ordered Sc0.6Al0.1Ga0.3N (space group Amm2) | DFT-r2SCAN | formation energy -1.4 eV/atom
lithium barium fluoride (LiBaF3) (space group Pm-3m) | DFT-r2SCAN | calculated band gap 7.4 eV [experiment: band gap 9.8 eV]
ordered FeTe0.25S1.75 (space group R3) | DFT-PBE | formation energy -0.4 eV/atom
nickel phosphorus trisulfide (NiPS3) (space group C2/m) | DFT-PBE | largest spin moment on one atom 1.072 μB [experiment: ordered moment 1.05 μB (monoclinic layered honeycomb, for Ni, quoted from earlier experiment)]
lithium tetrachlorogallate (LiGaCl4) (space group C2/m), free-standing 2D crystal, thickness of 3 layers | HSE06@PBE | calculated smallest direct gap 4.616 eV
wurtzite aluminum antimonide(11-20) surface (space group P63mc), 8.7 Å thick film | PBE+D3 | ionization potential 5.0 eV [experiment: AlSb (phase not stated): ionisation energy 5.22 eV (photothreshold)]
MnHgSSe(11-20) surface (space group P3m1), 8.3 Å thick film | DFT-PBE | electron affinity 4.6 eV
ordered Zn0.5Hg0.5TiO2Cl2, free-standing 2D crystal | DFT-HSE06 (remark: doubtful) | electron affinity 5.0 eV
half-Heusler ZrCoSb (space group F-43m), Sn substitutional on Sb, on 1 of 8 sublattice sites | DFT-r2SCAN | substitution energy 1.2 eV
ordered Hg0.8Zn0.2Te(11-20) surface (space group R3m), 9.1 Å thick film | DFT-r2SCAN | calculated smallest direct gap 1.111 eV
strontium stannate (SrSnO3) (space group Imma), N substitutional on O (3-fold site), on 1 of 24 sublattice sites | DFT-r2SCAN | net spin moment of the cell 1 μB | largest spin moment on one atom 0.669 μB
W5Mo2(001) surface (space group C2/m), 15.8 Å thick film | DFT-PBE | mean distance to the nearest neighbour 2.673 Å | distance between the film's outermost nuclei 14.62 Å | shortest distance between two atoms 2.584 Å
AlBAs2(11-20) surface (space group R3m), 13.0 Å thick film | DFT-PBE | surface energy 0.5 J/m2
skutterudite cobalt triarsenide, neutral vacant As site, simulation box of 32 atoms | DFT-r2SCAN | net spin moment of the cell 1.018 μB | largest spin moment on one atom 0.615 μB
Ti3W2Si3 (space group P63/mcm) | PW91 (remark: doubtful: it includes the strain energy of another functional's geometry) | formation energy -0.5 eV/atom
ordered In0.4Ga0.2Al0.4As(010) surface (space group Cm), 8.3 Å thick film | DFT-PBEsol | electron affinity 4.1 eV